Computed values

Formula; Symmetry; System; Theory; Remark; Result; experimental value
orthorhombic SZO; Imma; -2.4% biaxial strain in the (001) plane; PET-OMat-S+D3(BJ) (machine-learned potential); -; volume 13.5 Å³ per atom; unstrained SrZrO3 (Pnma): volume = 13.79 Å³/atom (diffraction)
NaTaO2S; P4/mmm; -; WC; -; calculated min. direct gap 1.379 eV; -
tetragonal Cd5S2SeTe2; I-4m2; -2.4% uniaxial strain along [001]; GGA-PBE; -; "energy difference ΔE with respect to the unstrained lattice 1.276 meV per atom; uniaxial stress σ (positive in tension) -0.549 GPa"; -
orthorhombic Ca2BiNbO6; Pmm2; -; MACE-MPA-0 (machine-learned potential); -; volume 17.3 Å³ per atom; -
trigonal Ga3P2Sb; P3m1; -; r²SCAN+D3(BJ); -; heat of formation -0.33 eV atom⁻¹; -
Pb2InSbO6; P4/mmm; -; DFT-LDA; -; m_h* (harmonic average over directions) 0.646 m_e; -
trigonal Hf2TiC3; P-3m1; -; GGA-PBE; -; "basal-plane ρλ 26.67 10⁻¹⁶ Ω m²; ρ_0 × λ (∥ c) 23.98 10⁻¹⁶ Ω m²; isotropic Poisson ratio (VRH) 0.203; longitudinal wave velocity of the polycrystalline aggregate 6.784 km/s; polycrystalline transverse sound velocity 4.141 km/s; θ_D^el 598.3 K"; -
monoclinic HfPtS4; P2/m; -1.2% biaxial strain in the (100) plane; HSE; -; calculated min. direct gap 1.848 eV; -
WNbCo6; P-6m2; -; GGA-PBEsol; -; heat of formation -0.19 eV atom⁻¹; -
Pb2SnTiO6; R3m; -; GGA-PBE; doubtful: it includes the strain energy of another functional's geometry; total energy with respect to the Pmm2 structure 1.51 meV per atom; -
NaCl-type silver chloride; -; started as P21/m; WC; -; volume 20.3 Å³ per atom; volume = 21.33 Å³/atom (diffraction)
thortveitite (Sc2Si2O7); C2/m; -; rigid-ion Morse (force field); -; "arithmetic mean of the Voigt and Reuss shear moduli 84.29 GPa; E_VRH 217.7 GPa; isotropic Poisson ratio (VRH) 0.291; longitudinal wave velocity of the polycrystalline aggregate 9.259 km/s; polycrystalline transverse sound velocity 5.022 km/s; θ_D^el 735.8 K"; Young's modulus = 229 GPa (beta (type C), ceramic, 300 K, nanoindentation)